Calculated properties

Calculations on Ag2GeS3 (space group Cmc21) with SevenNet-l3i5 (machine-learned potential) yield an atomic volume of 23.1 Å3/atom. When it is measured, the volume is 22.06 Å³/atom (diffraction).
With r2SCAN-L, we obtain for chalcopyrite magnesium silicon diphosphide (space group I-42d) a calculated band gap of 1.61 eV. Experiment gives MgSiP2 (I-42d) a band gap of 2.34 eV (chalcopyrite, UV-vis-NIR transmittance).
Calculations on cubic lanthanum titanium trioxide with SevenNet-0 (machine-learned potential) yield an atomic volume of 12.4 Å3/atom. In experiments on it, the volume is 12.05 Å³/atom (diffraction).
Calculations on C8H19AlCl2N2 (space group P21) with rVV10 yield an atomic volume of 9.3 Å3/atom. As measured, it has a volume of 9.81 Å³/atom (100 K, diffraction).